Simulation summary

Al₃PtRe (P3m1); r2SCAN; atomic volume 16.1 Å³ per atom
BeMnF4 (I41/a); r2SCAN; magnetization M 0.00 Bohr magnetons per atom
Ti₂EuNaO₆ (P1); r2SCAN; max. atomic moment 5.94 μB; volume magnetization μ_0M 0.58 T; energy advantage of parallel spin alignment over the best alternative arrangement 5 meV per magnetic atom
WNiO₄ (I4₁md); r²SCAN+U; current spin polarization along the optimal direction 0.0 %; maximum altermagnetic splitting ΔE_max 0.00 eV; average altermagnetic spin splitting 0.000 eV; altermagnetic (AM) stabilisation energy ΔE = min(E_non-AM) − min(E_AM) -4.8 meV per magnetic atom
V₅CP₃ (P6₃/mcm); PBE; atomic volume 11.6 Å³ per atom
ReTaGe (Ima2), compare: mixture; LDA; LDA-calculated energy gap 0.00 eV
WRuKO₆ (Pmmm); r2SCAN; density ρ 6.19 g/cm3; E_coh per atom 5.36 eV per atom
MnLaAsO₆ (P312); r2SCAN; atomic volume 12.2 Å³ per atom
TlAgO2 (P63/mmc); r2SCAN; atomic volume 16.3 Å³ per atom
Pd₂Rh₂CoSr (Cmmm); r2SCAN; heat of formation -0.13 eV per atom
MoAlB4 (Immm); r2SCAN; magnetization M 0.00 Bohr magnetons per atom
Li6AlP3 (Cm); LAK; atomic volume 15.0 Å³ per atom
V₂NaHSe₂ (P4/mmm); r²SCAN+rVV10; calculated min. direct gap 0.71 eV
Cs₂SeBr₆ (P3̄m1); optB86b-vdW; atomic volume 34.2 Å³ per atom
BiSb (Pnma); r²SCAN+D4; magnetization M 0.00 Bohr magnetons per atom
MoRbCl₆ (Cm); r²SCAN+U (remark: the magnetic order is undecided); max. atomic moment 0.76 μB; volume magnetization μ_0M 0.00 T; energy advantage of parallel spin alignment over the best alternative arrangement 0.0 meV per magnetic atom
Mn₄CaO₈ (Cm); r²SCAN+U; max. atomic moment 4.15 μB; volume magnetization μ_0M 1.13 T
Cs2AgMoCl6 (Fm-3m); PBE; atomic volume 29.0 Å³ per atom
RbBr (P6₃/mmc); the RPA on the volume (on PBEsol's orbitals); volume in the random-phase approximation 40.06 Å³ per atom [expt.: RbBr (Fm-3m): volume = 40.65 Å³/atom (diffraction)]
CsKTe2 (Fm-3m); PBE; max. atomic moment 0.73 μB; volume magnetization μ_0M 0.12 T; modulus of the electron spin polarization P(E_F) 18 %; energy advantage of parallel spin alignment over the best alternative arrangement 11 meV per magnetic atom
TiMnFe4Si2 (I41/amd); PBE; heat of formation -0.50 eV per atom
MgBa₃KSb₃ (Pm); HSE06; calculated min. direct gap 1.35 eV; density ρ 4.28 g/cm3
Hf2ZrN2 (R-3m); r2SCAN; shear modulus μ 143.2 GPa; Young's modulus 352 GPa
ZrNbN3 (R-3); r2SCAN; density ρ 6.13 g/cm3; energy relative to competing phases 54 meV/atom; E_coh per atom 6.66 eV per atom